First-principles data

NaCl, +0.75% biaxial strain in the (001) plane | r2SCAN | computed lowest direct bandgap 5.946 eV [measured: unstrained NaCl (Fm-3m): band gap 8.5 eV]
zinc blende BP | GW (G0W0@PBE) | computed lowest direct bandgap 4.329 eV [measured: BP (F-43m): smallest direct gap 4.25 eV (film, photo- and electroreflectance)]
cubic antiperovskite Ca3NSb, -1% biaxial strain in the (111) plane | PBEsol | computed lowest direct bandgap 0.267 eV
B4PAsSb2 [I-42m] | PBEsol | computed lowest direct bandgap 0.728 eV